Simulation summary

crystal; symmetry; system; lab value; theory; Debye temperature from elastic constants [K]
hexagonal Ni6PtPd; P-6m2, #187; 1:1 superlattice; -; PET-OMat-S (machine-learned potential); 350.9
trigonal GaInAs2; P3m1, #156; 2:2 superlattice; -; DFT-PBEsol; 266.5
Y2Pt4PbGe; P-3m1; 1 + 1 superlattice; -; PET-OMat-S (machine-learned potential); 191.2
ScGaNb2O8; P2; 1 + 1 superlattice; -; MACE-MPA-0 (machine-learned potential); 502.5
orthorhombic Cu2Co; Cmcm, #63; -; -; EAM (force field); 368.6
monoclinic PtNiGe4; P2/m, #10; 1:1 superlattice; -; SevenNet-0 (machine-learned potential); 207.4
LaGaTeSe; Pm; 2 + 2 superlattice; -; MACE-MPA-0 (machine-learned potential); 214.8
orthorhombic GaAgSeS; Pmm2, #25; 1:1 superlattice; -; DFT-PBEsol; 230.6
orthorhombic IrSiP; Pmn21, #31; -; -; PET-OMAD-S (machine-learned potential); 483.8
monoclinic Si4N4SO; Cm, #8; -; -; SevenNet-l3i5 (machine-learned potential); 767.9
trigonal Ag2CaSrAsP; P3m1, #156; 1:1 superlattice; -; DFT-PBEsol; 297.5
orthorhombic Ir4SiGe; Pmc21, #26; 1:1 superlattice; -; PET-OMat-S (machine-learned potential); 322.4
monoclinic Sr2BaTeSe2; Cc, #9; -; -; MACE-MPA-0+D3(BJ) (machine-learned potential); 228.4
MgTiO3; Cmcm; -; MgTiO3 (R-3): Debye temperature 687 K (from elastic constants, from the density and sound velocities measured by Liebermann); SevenNet-0 (machine-learned potential); 531.7
orthorhombic Mo2SiGe3; Amm2, #38; -; -; PET-MAD-S 1.6 (machine-learned potential); 574.5
CoInSn; P4/mbm; 1 + 1 superlattice; -; DFT-r2SCAN; 307.9